{"compound": "rhombohedral C2 Hf1 Ti1", "space_group": "R-3m", "system": "neutral interstitial H (H_i), 28-atom cell", "method": "r²SCAN", "density of states within about 0.4 eV of the Fermi energy [states/eV per atom]": 0.137}
{"compound": "rhombohedral Ge1 Si2 Sn1", "space_group": "R3m", "system": "substitutional B on the Si site (B_Si) (next to 1 Ge and 3 Sn), 1 in 14", "method": "GGA-PBE", "computed energy gap between occupied and unoccupied states [eV]": 0.000}
{"compound": "orthorhombic Si4 Ta1 Ti1(1 1 0) surface", "space_group": "F222", "system": "8.3 Å film", "method": "r²SCAN", "density of states within about 0.2 eV of the Fermi energy [states/eV per atom]": 0.487}
{"compound": "AlNbO4", "space_group": "Pnc2", "system": "Si substituting for Al, 1 in 4", "method": "GGA-PBEsol", "length of lattice vector a [Å]": 4.829, "unit cell dimension b [Å]": 4.580, "c [Å]": 5.392, "mean distance between the dopant and its 6 nearest neighbours [Å]": 1.818, "atomic volume change ΔΩ/Ω0 [%]": -1.291}
{"compound": "hexagonal Ga1 In1 Se2", "space_group": "P63mc", "system": "two-dimensional crystal, 3 layers", "method": "LDA", "cleaving energy [J/m^2]": 0.22}
{"compound": "SnO", "space_group": "Pmn21", "system": "sheet, 3 layers", "method": "PBE+D3(BJ)", "average distance from each atom to its closest neighbor [Å]": 2.141, "out-of-plane distance between the outermost atoms [Å]": 14.05, "average layer-to-layer distance [Å]": 5.694}
{"compound": "ZrTiSi2", "space_group": "Pmn21", "method": "PET-MAD-S 1.6 (machine-learned potential)", "ΔEf [eV per atom]": -0.88}
{"compound": "monoclinic Ge1 N2 O1 Si1(0 1 0) surface", "space_group": "Cm", "system": "8.9 Å film", "method": "WC", "remark": "doubtful: it includes the strain energy of another functional's geometry", "E_surf [J/m^2]": 1.91}
{"compound": "monoclinic Al2 As3 In3 P2", "space_group": "Cm", "system": "neutral Al vacancy (V_Al) (site 2 of 2), 30-atom cell", "method": "r²SCAN", "remark": "doubtful: the moment doesn't fit the electron count, so bands are partly filled on this k-mesh", "net spin magnetization integrated over the cell [μB]": 1.67, "largest local spin magnetic moment μ_spin [μB]": 0.260}
{"compound": "trigonal Al2 As1 In1 P2", "space_group": "P3m1", "system": "neutral P vacancy (V_P) (next to 3 Al and 1 In), 24-atom cell", "method": "r²SCAN", "remark": "doubtful: the moment doesn't fit the electron count, so bands are partly filled on this k-mesh", "net spin magnetization integrated over the cell [μB]": 0.777, "largest local spin magnetic moment μ_spin [μB]": 0.052}
{"compound": "CsZnBP2O8", "space_group": "P-1", "method": "HSE06@PBE", "computed maximum bandgap in the neighbourhood of the Fermi energy [eV]": 7.306, "computed energy gap between occupied and unoccupied states [eV]": 7.306}
{"compound": "tetragonal Ge2 Rh2 Sr1(1 0 1) surface", "space_group": "I4/mmm", "system": "3.9 Å film", "method": "r²SCAN", "remark": "doubtful: it includes the strain energy of another functional's geometry", "E_surf [J/m^2]": 1.33}
{"compound": "Li2Sb2Se3S", "space_group": "P1", "system": "neutral N interstitial, 32-atom cell, from the pure elements", "method": "AM05", "remark": "doubtful: it includes the strain energy of another functional's geometry", "defect formation energy [eV]": 1.86}
{"compound": "trigonal Al2 As1 P1(11-20) surface", "space_group": "P3m1", "system": "5.9 Å film", "method": "GGA-PBE", "computed Eg^dir [eV]": 1.401}
{"compound": "cubic Cr3 Si1", "space_group": "Fm-3m", "method": "r²SCAN", "remark": "doubtful", "density of states within about 0.2 eV of the Fermi energy [states/eV per atom]": 0.441, "⟨vF⟩ [10⁵ m/s]": 3.008, "spin polarization near the Fermi level [%]": -95.88, "largest local spin magnetic moment μ_spin [μB]": 1.814}
{"compound": "tetragonal Nb1 P1(1 1 0) surface", "space_group": "I41md", "system": "8.2 Å film", "method": "GGA-PBE", "WF [eV]": 3.78}
{"compound": "Ti3MoAl8", "space_group": "Imm2", "system": "Ga substituting for Al (site 5 of 8), 12.5% Ga", "method": "GGA-PBEsol", "length of lattice vector a [Å]": 3.883, "unit cell dimension b [Å]": 3.922, "c [Å]": 24.06, "mean distance between the dopant and its 12 nearest neighbours [Å]": 2.797, "atomic volume change ΔΩ/Ω0 [%]": -0.592}
{"compound": "orthorhombic GeS", "space_group": "Pnma", "system": "two-dimensional crystal, 2 layers", "lab value": "bulk GeS (Pnma): smallest direct gap = 1.7 eV (single crystal, 20 K, photoreflectance)", "method": "LDA", "computed Eg^dir [eV]": 1.444}
{"compound": "ε-FeSi-type NiSi(0 0 1) surface", "system": "8.9 Å film", "method": "GGA-PBEsol", "density of states within about 0.2 eV of the Fermi energy [states/eV per atom]": 0.331}
{"compound": "InGaSSe", "space_group": "P63mc", "system": "sheet, 2 layers", "method": "rVV10", "remark": "doubtful", "IP [eV]": 5.98}
{"compound": "Ti4Si3Ge", "space_group": "Fmmm", "system": "Al substituting for Si (next to 4 Si and 8 Ti), 16.7% Al", "method": "SCAN", "density of states within about 0.4 eV of the Fermi energy [states/eV per atom]": 0.550}
{"compound": "hexagonal Fe3 Sn1(0001) surface", "space_group": "P63/mmc", "system": "6.4 Å film", "method": "GGA-PBE", "remark": "doubtful: it includes the strain energy of another functional's geometry", "E_surf [J/m^2]": 1.33}
{"compound": "Ag3 Au1", "system": "slab model of the (0001) surface, about 10 Å thick, with In for the outermost Ag", "method": "LDA", "WF [eV]": 4.30}
{"compound": "monoclinic Bi1 Ga2 In2 P3(0 1 0) surface", "space_group": "Cm", "system": "8.2 Å film", "method": "GGA-PBEsol", "computed bandgap [eV]": 0.94}